DFT results

When monoclinic BiRuTaO7 (P21, #4) is calculated with r2SCAN+rVV10, the formation energy is -1.80 eV/atom. When monoclinic ZrSn2O4 (P21/c, #14) is calculated with r2SCAN+rVV10, the formation energy is -2.39 eV/atom. We ran DFT (r2SCAN) on Y6O8(O2) (C2/m) and found that its formation energy is -3.57 eV/atom. When orthorhombic BiZn2RhO5 (Pmc21, #26) is calculated with r2SCAN+rVV10, the formation energy is -1.35 eV/atom. We ran DFT (r2SCAN) on orthorhombic Ho2(SO4)3 (Pbcn, #60) and found that its formation energy is -2.34 eV/atom. When monoclinic LaYTiO5 (P21/m, #11) is calculated with DFT (r2SCAN), the formation energy is -3.69 eV/atom. We ran DFT (r2SCAN) on monoclinic Tl3ScO3 (C2/m, #12) and found that its formation energy is -1.69 eV/atom. We ran DFT (r2SCAN) on trigonal LaFeN2 (P3121, #152) and found that its formation energy is -1.01 eV/atom. We ran r2SCAN+rVV10 on rhombohedral MgAl2TeSe3 (R3m, #160) and found that its formation energy is -1.02 eV/atom. When monoclinic osmium(VI) oxide (OsO3) (P21/c, #14) is calculated with r2SCAN+rVV10, the formation energy is -0.99 eV/atom. When VSbF8 (C2) is calculated with r2SCAN+rVV10, the formation energy is -2.77 eV/atom. We ran r2SCAN+rVV10 on tetragonal Mn2Pd (I4/mmm, #139) and found that its formation energy is -0.34 eV/atom. We ran DFT (r2SCAN) on tetragonal Al2B (I4/m, #87) and found that its formation energy is 0.22 eV/atom. We ran DFT (PBEsol) on tetragonal Ti2CrMn2C2 (I4/mmm, #139) and found that its formation energy is -0.45 eV/atom. We ran DFT (r2SCAN) on Co2TiSi (P63/mmc) and found that its formation energy is -0.49 eV/atom. Experimentally, Co2TiSi (Fm-3m) has a formation enthalpy of -245 kJ/mol (give or take 0.018, at 298 K, by direct synthesis calorimetry). When monoclinic LiCuPO4 (P21/c, #14) is calculated with hybrid DFT (HSE06), the formation energy is -1.96 eV/atom. When monoclinic Fe7Co3Al10 (P2/m, #10) is calculated with DFT (PBEsol), the formation energy is -0.42 eV/atom. When cubic Sr4Nd4N2H7F7 (F-43m, #216) is calculated with DFT (r2SCAN), the formation energy is -2.27 eV/atom. We ran DFT (r2SCAN) on trigonal Y4O5 (P-3m1, #164) and found that its formation energy is -3.52 eV/atom. We ran rev-vdW-DF2 on triclinic (CH3Cl)2(Cl2) (P-1, #2) and found that its formation energy is -0.26 eV/atom. When monoclinic Y2CdTi2S7 (C2/m, #12) is calculated with DFT (PBEsol), the formation energy is -1.53 eV/atom. When orthorhombic InAl2TiO6 (Pnnm, #58) is calculated with r2SCAN+U, the formation energy is -2.88 eV/atom. When cubic Mg2PtAu (Fm-3m, #225) is calculated with DFT (r2SCAN), the formation energy is -0.74 eV/atom. When MgZnSnSiAs4 (I-4) is calculated with r2SCAN+rVV10, the formation energy is -0.31 eV/atom. We ran DFT (r2SCAN) on tetragonal Mn2PtAl (I4/mmm, #139) and found that its formation energy is -0.52 eV/atom. We ran r2SCAN+rVV10 on Cs3(AsF6)F (P4/mbm) and found that its formation energy is -2.71 eV/atom. When orthorhombic NiAlAsSe (Pca21, #29) is calculated with r2SCAN+rVV10, the formation energy is -0.34 eV/atom. When hexagonal Co3Ge (P63/mmc, #194) is calculated with DFT (r2SCAN), the formation energy is 0.06 eV/atom. When tetragonal Co4Al (I4/m, #87) is calculated with DFT (r2SCAN), the formation energy is -0.12 eV/atom. We ran DFT (r2SCAN) on cubic LiMn7Se8 (Fm-3m, #225) and found that its formation energy is -0.93 eV/atom. We ran DFT (r2SCAN) on LiMgGaAlPbBi (P4/mmm) and found that its formation energy is -0.11 eV/atom. We ran r2SCAN+U on monoclinic BiVO3 (P21/c, #14) and found that its formation energy is -1.93 eV/atom.